DFT results

orthorhombic GaAl4N5 [#71]; HSE; volume: 8.4 Å³/atom
trigonal Na3ScBr6 [#163]; CHGNet 0.3.0 (machine-learned potential); volume: 31.8 Å³/atom; vs experiment: volume 29.78 Å³/atom (diffraction)
Mg2TiCuZn2CdSi2 [Amm2]; SG4; volume: 16.0 Å³/atom
SrCaO2 [P4/mmm]; rigid-ion Morse (force field); volume: 15.3 Å³/atom